{"compound": "AuBa2P", "space_group": "R-3m", "method": "r2SCAN", "mean atomic volume [Å³/atom]": 37}
{"compound": "P", "space_group": "Pm-3m", "method": "r²SCAN+rVV10", "mean atomic volume [Å³/atom]": 14, "observed": "P (Cmce): volume = 19.03 Å³/atom (293 K, diffraction)"}
{"compound": "CsTaB2O6", "space_group": "I4_1/amd", "method": "r2SCAN", "mean atomic volume [Å³/atom]": 16, "observed": "CsTaB2O6 (Pmn21): volume = 14.41 Å³/atom (diffraction)"}
{"compound": "CrPSe3", "space_group": "Cmc2_1", "method": "r2SCAN", "mean atomic volume [Å³/atom]": 23}
{"compound": "ZrIBr2", "space_group": "C2/m", "method": "HSEsol", "mean atomic volume [Å³/atom]": 33}
{"compound": "GaEuLiF6", "space_group": "P312", "method": "r²SCAN+rVV10", "mean atomic volume [Å³/atom]": 13}
{"compound": "MoNbS2Br2", "space_group": "Imm2", "method": "r²SCAN+rVV10", "mean atomic volume [Å³/atom]": 22}
{"compound": "PtMg2Si", "space_group": "Fm-3m", "method": "r2SCAN", "mean atomic volume [Å³/atom]": 16, "observed": "PtMg2Si (P63/mmc): volume = 16.73 Å³/atom (diffraction)"}
{"compound": "HfSbNS", "space_group": "P2_1/m", "method": "PBE", "mean atomic volume [Å³/atom]": 21}
{"compound": "MoSiSe3", "space_group": "P-1", "method": "r²SCAN+rVV10", "mean atomic volume [Å³/atom]": 22}
{"compound": "SnCuCa", "space_group": "Pnma", "method": "PBE", "mean atomic volume [Å³/atom]": 22}
{"compound": "Sn5Ir9B4", "space_group": "P-62m", "method": "PBE", "mean atomic volume [Å³/atom]": 16}
{"compound": "LiNiScS3", "space_group": "P6322", "method": "r²SCAN+rVV10", "mean atomic volume [Å³/atom]": 16}
{"compound": "NiMnGe", "space_group": "F-43m", "method": "PBEsol", "mean atomic volume [Å³/atom]": 14}
{"compound": "CdSiN2", "space_group": "Pna21", "method": "r2SCAN", "mean atomic volume [Å³/atom]": 12}
{"compound": "Ag2FeSnS4", "space_group": "I-42m", "method": "HSE06", "mean atomic volume [Å³/atom]": 23, "observed": "volume = 22.57 Å³/atom (diffraction)"}
{"compound": "AlBaSiH", "space_group": "P3m1", "method": "PBE", "mean atomic volume [Å³/atom]": 21}
{"compound": "Ba2LaTaO6", "space_group": "Cmc21", "method": "r2SCAN", "mean atomic volume [Å³/atom]": 19}
{"compound": "Al3CuNi2Y3", "space_group": "P-62m", "method": "r2SCAN", "mean atomic volume [Å³/atom]": 18}
{"compound": "MnVAsO6", "space_group": "P312", "method": "r²SCAN+U", "mean atomic volume [Å³/atom]": 10}
{"compound": "MnHg2F6", "space_group": "P-31m", "method": "r²SCAN+U", "mean atomic volume [Å³/atom]": 15}
{"compound": "Chevrel phase Mo6HoS8", "method": "r2SCAN", "mean atomic volume [Å³/atom]": 18, "observed": "volume = 17.87 Å³/atom (diffraction)"}
{"compound": "B4O5S", "space_group": "C2", "method": "PBE", "mean atomic volume [Å³/atom]": 31}
{"compound": "Sr2PCl", "space_group": "R-3m", "method": "r2SCAN", "mean atomic volume [Å³/atom]": 30}